DFT results

[r2SCAN] tetragonal Al5Mn2Sc (I4/mmm): modulus of rigidity (G) = 83 GPa, elastic modulus (E) = 188 GPa
[r2SCAN] B2 ZrCo (Pm-3m): modulus of rigidity (G) = 67 GPa, elastic modulus (E) = 173 GPa [observed: shear modulus 49.2 GPa (polycrystal, 296 K, ultrasonic), Young's modulus 132 GPa (polycrystal, 296 K, ultrasonic)]
[r²SCAN+rVV10] Hf2CSe MAX phase: modulus of rigidity (G) = 123 GPa, elastic modulus (E) = 297 GPa
[r²SCAN+U] triclinic V2MgO6 (P-1): modulus of rigidity (G) = 54 GPa, elastic modulus (E) = 135 GPa
[r2SCAN] rhombohedral InY3Se6 (R3): modulus of rigidity (G) = 21 GPa, elastic modulus (E) = 58 GPa
[r2SCAN] tetragonal Al2Ga2La (I4/mmm): modulus of rigidity (G) = 38 GPa, elastic modulus (E) = 99 GPa
[r2SCAN] BaCeO3 (Pnma): modulus of rigidity (G) = 51 GPa, elastic modulus (E) = 133 GPa
[r²SCAN+rVV10] orthorhombic CdHg3Se4 (Pmn21): modulus of rigidity (G) = 12 GPa, elastic modulus (E) = 35 GPa
[r2SCAN] SiTeS (P21/c): modulus of rigidity (G) = 5 GPa, elastic modulus (E) = 12 GPa
[r2SCAN] CdAl4Sb4S (R3m): modulus of rigidity (G) = 29 GPa, elastic modulus (E) = 75 GPa
[r2SCAN] CuCrTe2 (R3m): modulus of rigidity (G) = 27 GPa, elastic modulus (E) = 71 GPa
[r²SCAN+rVV10] CsZnBi (P4/nmm): modulus of rigidity (G) = 9 GPa, elastic modulus (E) = 23 GPa
[r²SCAN+U] SrCu(SeO3)2 (C2/c): modulus of rigidity (G) = 23 GPa, elastic modulus (E) = 60 GPa
[r2SCAN] hexagonal Pt3Pd2Sm (P6/mmm): modulus of rigidity (G) = 72 GPa, elastic modulus (E) = 190 GPa
[r²SCAN+U] tetragonal Cu2SrBaO4 (P4/mmm): modulus of rigidity (G) = 69 GPa, elastic modulus (E) = 172 GPa
[r2SCAN] orthorhombic AlY2 (Pnma): modulus of rigidity (G) = 31 GPa, elastic modulus (E) = 79 GPa
[r2SCAN] hexagonal Sn6Mn6Hf (P6/mmm): modulus of rigidity (G) = 52 GPa, elastic modulus (E) = 123 GPa
[r2SCAN] orthorhombic AlFe2VB4 (Pmmm): modulus of rigidity (G) = 179 GPa, elastic modulus (E) = 431 GPa
[r2SCAN] cubic Cu2LiSi (Fm-3m): modulus of rigidity (G) = 63 GPa, elastic modulus (E) = 161 GPa
[PBEsol] monoclinic Ag7Pt4 (Cm): modulus of rigidity (G) = 52 GPa, elastic modulus (E) = 140 GPa
[r²SCAN+U] Ca2Mn3O8 (C2/m): modulus of rigidity (G) = 65 GPa, elastic modulus (E) = 169 GPa
[PBEsol] hexagonal HfMgB4 (P6/mmm): modulus of rigidity (G) = 147 GPa, elastic modulus (E) = 351 GPa
[r2SCAN] hexagonal FeCr4Hf9 (P63/mmc): modulus of rigidity (G) = 53 GPa, elastic modulus (E) = 135 GPa
[r²SCAN+rVV10] cubic MgTl4I6 (Im-3m): modulus of rigidity (G) = 8 GPa, elastic modulus (E) = 20 GPa